Calculated properties

* ordered Zr$_{0.25}$Ti$_{0.75}$O$_{2}$(100) surface (Cmmm, orthorhombic), slab thickness = 9.9 Å: PBE0 electron affinity 5.10 eV
* MnP-type PdSi: DFT (PBE) formation energy -0.53 eV per atom [observed: formation enthalpy -57.7 kJ/mol, or -0.299 eV/atom (298 K)]
* Ba$_{2}$ScGaO$_{4}$F$_{2}$ (I4/mmm, tetragonal): DFT (LDA) formation energy -3.37 eV per atom
* hcp Ni(0001) surface (P6$_{3}$/mmc, hexagonal), slab thickness = 11.9 Å: PET-OMat-S (machine-learned potential) surface energy 1.95 J/m² [observed: Ni (Fm-3m): mean surface energy 1.82 J/m²]
* Pb5S3Se2 (R-3m), (11-20) surface, 4.2 Å film: DFT (r2SCAN) ionization potential 4.95 eV
* Zn$_{3}$SSe$_{2}$(10$\bar{1}$0) surface (P6$_{3}$mc, hexagonal), slab thickness = 10.3 Å: RPBE surface energy 0.25 J/m²
* SiO$_{2}$, (10$\bar{1}$0) thin film, about 7 Å thick, with selenium in place of the outermost oxygen: DFT (PBE) computed smallest direct gap 1.448 eV
* BAs (P6$_{3}$/mmc, hexagonal), 2D sheet, number of layers: 2: DFT (LDA) ionization potential 5.18 eV
* Zn$_{3}$S$_{2}$Se(010) surface (Imm2, orthorhombic), slab thickness = 11.6 Å: PET-MAD-S 1.6+D3(BJ) (machine-learned potential) surface energy 0.71 J/m²
* MgSnAs$_{2}$(11$\bar{2}$0) surface (R3m, rhombohedral), slab thickness = 4.3 Å: revPBE electron affinity 3.92 eV
* Ni$_{2}$AuAg (C2/m, monoclinic): EAM (force field) lowest optical phonon at the zone centre (negative if imaginary) 91.35 cm⁻¹
* L10 AgPd (P4/mmm, tetragonal): DFT (PBE) density of states within about 0.4 eV of the Fermi level 0.535 states/eV per atom, Drude plasma energy (mean over directions) 6.920 eV, Drude plasma energy (in the basal plane) 7.135 eV, Drude plasma energy (along c) 6.469 eV, resistivity times mean free path, ρλ (mean over directions) 9.139 10⁻¹⁶ Ω m², resistivity times mean free path, ρλ (in the basal plane) 8.220 10⁻¹⁶ Ω m²
* W$_{3}$MoS$_{4}$Te$_{4}$ (P3m1, trigonal): rev-vdW-DF2 lattice constant a 3.344 Å, lattice constant c 26.49 Å
* LaPd$_{2}$In (P6$_{3}$/mmc, hexagonal), $\mathrm{Pb_{In}}$ defect, substituted fraction x = 1/8: r2SCAN+rVV10 density of states within about 0.4 eV of the Fermi level 0.506 states/eV per atom
* Zn4Sn2SiGeN8 (P1): PBE+D3 (remark: doubtful: it includes the strain energy of another functional's geometry) energy of mixing from Zn2SnSiN4 and Zn2SnGeN4 in the Pc structure 2.804 meV/atom
* rocksalt CaSe(001) surface (Fm$\bar{3}$m, cubic), slab thickness = 8.8 Å: DFT (PBEsol) computed smallest direct gap 2.111 eV [observed: bulk CaSe (Fm-3m): smallest direct gap 4.9 eV]